According to HSE06 hybrid DFT, Br1 Cs1 F2 Sn1 (space group Cm, #8) (ε_[010] = +0.75%, uniaxial) has a computed smallest direct gap of 3.797 eV.
At the r2SCAN0 level, As1 B1 Si2 (space group I-42d, #122) (at 4.5 GPa) shows a computed smallest direct gap of 1.333 eV.
At the HSE06 hybrid DFT level, Al1 As1 Ga3 Sb3 (space group Pmm2, #25) shows a computed smallest direct gap of 0.948 eV.
At the r2SCAN meta-GGA level, wurtzite InSb (space group P6_3mc, #186) (shear strain of +3.6% between the [1-100] and [0001] directions) (remark: doubtful: the gap is so narrow that the bands may be crossed or inverted) shows a computed smallest direct gap of 0.111 eV. In the lab, unstrained InSb (zincblende, F-43m) shows a band gap of 0.18 eV (298 K).
At the r2SCAN meta-GGA level, Br1 F2 Na1 (space group P6_3/mmc, #194) (at 12 GPa) shows a computed smallest direct gap of 1.152 eV.
At the HSE06 hybrid DFT level, Ca1 Pb1 S1 Se1 (space group R3m, #160) shows a computed smallest direct gap of 2.217 eV and a hole mass (harmonic mean over directions) of 0.322 m_e.
According to RS-DDH, Al2 Ga1 N3 (space group I-4m2, #119) (at 1.5 GPa) has a computed smallest direct gap of 5.003 eV. Experimentally, Al2 Ga1 N3 (alloy, P63mc) has a band gap of 4.87 eV (film, optical transmittance and reflectance).
According to WC, Rb1 S2 Sc1 (space group R-3m, #166) (same cell size and shape as RbYS2) has a computed smallest direct gap of 2.357 eV.